Simulation summary

Formula	Space group	Theory	Remark	Result	experiment
tetragonal Sc₂Fe₆N	P4/mmm	PET-OMat-S (machine-learned potential)	-	C44 56.07 GPa; Hill-averaged Poisson ratio 0.314; polycrystalline longitudinal elastic wave velocity vl 5.437 km s⁻¹; transverse sound velocity vt of the polycrystalline aggregate 2.830 km s⁻¹; θD from elastic constants 409.7 K	-
Sc4IrCoPt2	R-3m	MACE-MPA-0 (machine-learned potential)	-	C44 40.49 GPa; Hill-averaged Poisson ratio 0.353; polycrystalline longitudinal elastic wave velocity vl 4.461 km s⁻¹; transverse sound velocity vt of the polycrystalline aggregate 2.125 km s⁻¹; θD from elastic constants 277.3 K	-
tetragonal Ni₇Fe₆Mn	P4/mmm	PET-OMat-S (machine-learned potential)	-	C44 120.2 GPa; Hill-averaged Poisson ratio 0.285; polycrystalline longitudinal elastic wave velocity vl 5.694 km s⁻¹; transverse sound velocity vt of the polycrystalline aggregate 3.124 km s⁻¹; θD from elastic constants 462.9 K	-
trigonal PtRbO₆I	P312	MACE-MPA-0 (machine-learned potential)	-	C44 11.95 GPa; Hill-averaged Poisson ratio 0.302; polycrystalline longitudinal elastic wave velocity vl 3.650 km s⁻¹; transverse sound velocity vt of the polycrystalline aggregate 1.945 km s⁻¹; θD from elastic constants 250.4 K	-
tetragonal Sn₄CdTe₅	I4/mmm	PET-MAD-S 1.6 (machine-learned potential)	-	C44 11.28 GPa; Hill-averaged Poisson ratio 0.278; polycrystalline longitudinal elastic wave velocity vl 3.203 km s⁻¹; transverse sound velocity vt of the polycrystalline aggregate 1.777 km s⁻¹; θD from elastic constants 186.3 K	-
hexagonal gadolinium(III) oxide	P6₃/mmc	PBEsol	-	C44 56.19 GPa; largest local magnetic moment (spin contribution) 6.872 μ_B; Hill-averaged Poisson ratio 0.327; polycrystalline longitudinal elastic wave velocity vl 5.184 km s⁻¹; transverse sound velocity vt of the polycrystalline aggregate 2.628 km s⁻¹; θD from elastic constants 350.6 K	Gd2O3 (C2/m): Debye temperature = 362 K (polycrystal, from elastic constants, sonic resonance); Gd2O3 (cubic, Ia-3): Poisson's ratio = 0.276 (293 K)
SrCuBi	P-6m2	PET-MAD-S 1.6 (machine-learned potential)	-	C44 23.78 GPa; Hill-averaged Poisson ratio 0.237; polycrystalline longitudinal elastic wave velocity vl 3.442 km s⁻¹; transverse sound velocity vt of the polycrystalline aggregate 2.022 km s⁻¹; θD from elastic constants 219.8 K	-
tetragonal MgBaPH	P4/nmm	SevenNet-0 (machine-learned potential)	-	C44 16.30 GPa; Hill-averaged Poisson ratio 0.301; polycrystalline longitudinal elastic wave velocity vl 4.422 km s⁻¹; transverse sound velocity vt of the polycrystalline aggregate 2.359 km s⁻¹; θD from elastic constants 273.6 K	-
trigonal GaYN₂	P3m1	PET-OMAD-S (machine-learned potential)	-	C44 30.95 GPa; Hill-averaged Poisson ratio 0.365; polycrystalline longitudinal elastic wave velocity vl 5.843 km s⁻¹; transverse sound velocity vt of the polycrystalline aggregate 2.695 km s⁻¹; θD from elastic constants 370.1 K	-
rhombohedral Sn₃In₂Ni₃	R-3m	MACE-MPA-0 (machine-learned potential)	-	C44 32.96 GPa; Hill-averaged Poisson ratio 0.387; polycrystalline longitudinal elastic wave velocity vl 3.428 km s⁻¹; transverse sound velocity vt of the polycrystalline aggregate 1.472 km s⁻¹; θD from elastic constants 183.0 K	-
rhombohedral Zn₆HgS₇	R3m	Stillinger-Weber (force field)	-	C44 20.88 GPa; Hill-averaged Poisson ratio 0.369; polycrystalline longitudinal elastic wave velocity vl 4.733 km s⁻¹; transverse sound velocity vt of the polycrystalline aggregate 2.157 km s⁻¹; θD from elastic constants 264.5 K	-
rhombohedral Pb₂SiGe₂	R3m	PET-OMat-S (machine-learned potential)	-	C44 1.38 GPa; Hill-averaged Poisson ratio 0.431	-
tetragonal CdMg₃Ba₄	P4/mmm	PET-OMAD-S (machine-learned potential)	-	C44 17.12 GPa; Hill-averaged Poisson ratio 0.248; polycrystalline longitudinal elastic wave velocity vl 2.873 km s⁻¹; transverse sound velocity vt of the polycrystalline aggregate 1.663 km s⁻¹; θD from elastic constants 163.1 K	-
tetragonal Ga₅InFe₂Ti₈	I4/mmm	PET-OMat-S (machine-learned potential)	doubtful: the cell is unstable against strain in DFT	C44 53.99 GPa; Hill-averaged Poisson ratio 0.334; polycrystalline longitudinal elastic wave velocity vl 5.283 km s⁻¹; transverse sound velocity vt of the polycrystalline aggregate 2.640 km s⁻¹; θD from elastic constants 352.9 K	-
rhombohedral Cd₃HgSe₂Te₂	R3m	Stillinger-Weber (force field)	-	C44 20.34 GPa; Hill-averaged Poisson ratio 0.296; polycrystalline longitudinal elastic wave velocity vl 3.457 km s⁻¹; transverse sound velocity vt of the polycrystalline aggregate 1.860 km s⁻¹; θD from elastic constants 197.4 K	-
trigonal InCdNaCl₆	P312	PET-MAD-S 1.6+D3(BJ) (machine-learned potential)	-	C44 10.66 GPa; Hill-averaged Poisson ratio 0.318; polycrystalline longitudinal elastic wave velocity vl 3.496 km s⁻¹; transverse sound velocity vt of the polycrystalline aggregate 1.804 km s⁻¹; θD from elastic constants 205.6 K	-